MACE-MPA-0 (machine-learned potential) predicts that NbW₃CN₃ (space group Cm, monoclinic) has a shear modulus (Hill average) of 148.5 GPa and a Young's modulus (Hill average) of 393.7 GPa.

DFT (LDA) gives Ni₃Bi₄ (space group C2/m, monoclinic) (+1% biaxial strain parallel to (001)) a density of states within about 0.2 eV of the Fermi level of 0.526 states/eV per atom.

PW91 gives LiAg₃Cl₄ (space group C2/m, monoclinic) a mean electron mass of 0.31 electron masses.

rev-vdW-DF2 gives SbTeI (space group P21/c) an energy of formation of -0.34 eV per atom. Experiment gives SbTeI (C2/m) a formation enthalpy of -0.193 eV per atom (at 298 K, by electromotive force measurements).

DFT-r2SCAN predicts that Ge₂VSbTe₅ (space group P3m1, trigonal) (+1.6% biaxial strain in (0001), no Poisson relaxation) has a net moment of 0.24 μB per atom.

PBEsol+U predicts that Ba₂TiZrO₆ (space group P4/mmm, tetragonal) (ε_[100] = +1%, uniaxial) (remark: doubtful) has a hole mass (harmonic mean over directions) of 1.276 m_e.

EAM (force field) predicts that NiPd (space group Pm3̄m, cubic) (at a pressure of 1.5 GPa) has a volume of 13.2 Å³ per atom.

WC predicts that VNiSi (space group F-43m) has an energy of formation of -0.36 eV per atom.

DFT-PBEsol gives PbZnSb₄O₁₂ (space group P3̄1m, trigonal) an energy of formation of -1.46 eV per atom.

DFT-r2SCAN predicts that Au₂In₆Sn (space group P3̄m1, trigonal) (+2.4% biaxial strain in (0001), no Poisson relaxation) has a calculated band gap of 0.00 eV.

r2SCAN+SOC gives AlGaBi₂ (space group P4/mmm, tetragonal) (remark: doubtful) a mean Fermi velocity of 7.815 10⁵ m/s.

PET-OMat-S (machine-learned potential) predicts that CuAlNI (space group R3m, rhombohedral) (remark: without LO-TO splitting) has a top optical phonon of 779 cm⁻¹.

DFT-PBE predicts that RuCo₂NiSi₈ (space group R3m, rhombohedral) (+2.25% biaxial strain in (0001), no Poisson relaxation) has a mean distance to the nearest neighbour of 2.349 Å, a shortest distance from Ru to its first shell of neighbours of 2.433 Å and a longest distance from Ru to its first shell of neighbours of 2.568 Å.

SevenNet-l3i5 (machine-learned potential) gives NaCl-type LaTe (remark: without LO-TO splitting) a top optical phonon of 117 cm⁻¹.

SCAN predicts that TiPt2Pd (space group P4mm) (on the lattice of TiCo2Pd) (remark: doubtful) has a density of states within about 0.2 eV of the Fermi level of 0.853 states/eV per atom and a largest spin moment on one atom of 0.351 μB.

DFT-PBEsol gives CuCrO₂ (space group C2/m, monoclinic) (-0.5% biaxial strain parallel to (001)) a longest distance from Cr to its first shell of neighbours of 1.969 Å and a strain normal to the (001) plane of 0.307 %.

DFT (LDA) gives W₂MoS₄Se₂ (space group P3m1, trigonal) (uniaxial strain ∥ [0001]: +2%, transverse dimensions constant) a calculated band gap of 0.77 eV.

DFT-PBEsol predicts that RuCo3Si4 (space group R3) (-4.5% uniaxial strain along [1-100], other dimensions held) (remark: doubtful) has an energy relative to the unstrained cell of 30.85 meV/atom.

DFT-PBEsol predicts that SnO₂ (space group P4₂/nmc, tetragonal) has a density of 7.313 g/cm³, a lattice constant a of 3.562 Å and a lattice constant c of 5.394 Å. Measurements on SnO2 (P42/mnm) find a density of 6.99 g/cm³.

DFT-PBEsol predicts that Cd₄Mg₄Te₇Se (space group P3m1, trigonal) has a volume of 33.0 Å³ per atom.

PBE+D3(BJ) predicts that W₂Mo₂SSe₇ (space group Pm, monoclinic) (+3% biaxial strain parallel to (001)) has a mean electron mass of 0.74 electron masses.

PET-MAD-S 1.6 (machine-learned potential) predicts that SiSn (space group P6₃mc, hexagonal) has an energy relative to the P-3m1 structure of -23.49 meV/atom.

HSE06@PBE predicts that Ruddlesden-Popper Sr₂SnO₄ (space group I4/mmm, tetragonal) (+2.4% biaxial strain parallel to (100)) has a calculated smallest direct gap of 4.517 eV. Experimentally, unstrained Sr2SnO4 (Cmce) has an optical gap of 4.6 eV (roughly, at an unstated temperature, by optical absorption).

DFT-PBEsol gives CsGaF₄ (space group I4̄m2, tetragonal) a lowest optical phonon at the zone centre (negative if imaginary) of -66.17 cm⁻¹.